Simulation summary

rVV10 gives NbWTe4 (No. 187) an energy of formation of -0.16 eV per atom.

PET-OMat-S (machine-learned potential) predicts that HfTi2V2N5 (No. 166) (+1.6% uniaxial strain along [0001]) has an energy relative to the unstrained cell of 2.358 meV/atom and a uniaxial stress, positive in tension of 4.818 GPa.

DFT-PBEsol predicts that ordered InTe0.5S0.5 (No. 69) (at 2 GPa) has a volume of 25.9 Å³ per atom.

SevenNet-l3i5 (machine-learned potential) predicts that SiSe2 (No. 180) has a volume of 33.5 Å³ per atom. Experiment gives SiSe2 (Ibam) a volume of 28.25 Å³/atom (diffraction).

DFT-PBE predicts that t-HfO2 (-2% biaxial strain in the (110) plane) (remark: without LO-TO splitting) has a top optical phonon of 676 cm⁻¹. Measurements on unstrained HfO2 (P21/c) find a highest zone-centre phonon of 773 cm⁻¹ (Raman scattering).

PBE+D3(BJ) gives ZrSSe (No. 156) an elastic constant C13 of 9.85 GPa, an elastic constant C33 of 49.24 GPa, an elastic constant C44 of 14.01 GPa and a Poisson's ratio (Hill average) of 0.214.

MACE-MPA-0 (machine-learned potential) gives ordered Mg0.8Cd0.2O (No. 87) an elastic constant C44 of 105.1 GPa.

PET-OMat-S (machine-learned potential) gives Sn2GePb7 (No. 44) (remark: without LO-TO splitting) a top optical phonon of 174 cm⁻¹.

DFT (LDA) predicts that W2Mo2S3Te5 (No. 6) (remark: doubtful: it includes the strain energy of another functional's geometry) has an energy of formation of -0.47 eV per atom.

PET-OMat-S (machine-learned potential) gives ordered Cd0.5Zn0.5O (No. 160) (at 6 GPa) (remark: without LO-TO splitting) a top optical phonon of 557 cm⁻¹.

PET-OMat-S (machine-learned potential) predicts that ordered InAs0.2Sb0.8 (No. 160) has a shear modulus (Hill average) of 17.35 GPa, a Young's modulus (Hill average) of 45.45 GPa, an elastic constant C11 of 67.55 GPa, an elastic constant C12 of 29.36 GPa, an elastic constant C13 of 21.90 GPa and an elastic constant C33 of 77.01 GPa.

PBE+U predicts that Pb3ZrTi2O9 (No. 35) has a volume of 13.8 Å³ per atom.